PBEsol run on CoRuV2Si2 (R-3m), -1.5% biaxial strain in the (0001) plane finished: volume = 14.1 Å³ per atom
AM05 run on GaAl6PAs6 (Cm) finished: hole mass (harmonic mean over directions) = 0.231 m_e
rigid-ion Morse (force field) run on Sn2ZnSrO6 (P4/mmm) finished: shear modulus (Hill average) = 86.66 GPa, Young's modulus (Hill average) = 218.5 GPa, elastic constant C11 = 291.9 GPa, elastic constant C12 = 84.80 GPa, elastic constant C13 = 80.35 GPa, elastic constant C33 = 295.0 GPa
PBE+D3(BJ) run on hexagonal InN finished: volume = 16.0 Å³ per atom; vs experiment: volume = 15.39 Å³/atom (diffraction)
PET-OMat-S (machine-learned potential) run on NbScO4 (P-4m2), at 5 GPa finished: volume = 10.7 Å³ per atom
PBEsol run on ordered In0.5Ga0.5Bi (P-4m2) (remark: doubtful) finished: density of states within about 0.2 eV of the Fermi level = 0.115 states/eV per atom
PBE run on Ga3YN4 (Pm-3m) finished: density = 6.412 g/cm³, mean distance to the nearest neighbour = 2.255 Å, lattice constant a = 4.510 Å, mean distance from the Ga site to its 6 nearest neighbours = 2.255 Å
PET-MAD-S 1.6 (machine-learned potential) run on AuLi3Br4 (I4/mmm) (remark: without LO-TO splitting) finished: highest zone-center phonon = 217 cm⁻¹
rigid-ion Morse (force field) run on ordered Mg0.6Zn0.4O (R-3m), -1% uniaxial strain along [1-100] finished: volume = 9.3 Å³ per atom
GFN1-xTB (tight binding) run on Ti3WC4 (R-3m), -2% biaxial strain in the (0001) plane finished: volume = 9.3 Å³ per atom
PBE run on LiAgCl2 (R-3m) finished: volume = 19.8 Å³ per atom
PBEsol run on ScYO3 (R-3c), at 3 GPa finished: volume = 12.0 Å³ per atom